Calculated properties

compound & space group & method & atomic volume [Å3/atom] & observed \\
\hline
trirutile Fe$_{2}$LiF$_{6}$ & P4$_{2}$nm & r2SCAN+U & 11.2 & volume = 11.34 Å³/atom (diffraction) \\
monoclinic Fe$_{4}$Ge$_{3}$ & P2$_{1}$/m & DFT (r2SCAN) & 14.1 & - \\
monoclinic NiKO$_{2}$ & C2/m & r2SCAN+U & 11.8 & - \\
monoclinic VInTe$_{3}$ & P2$_{1}$/m & r2SCAN+rVV10 & 29.9 & - \\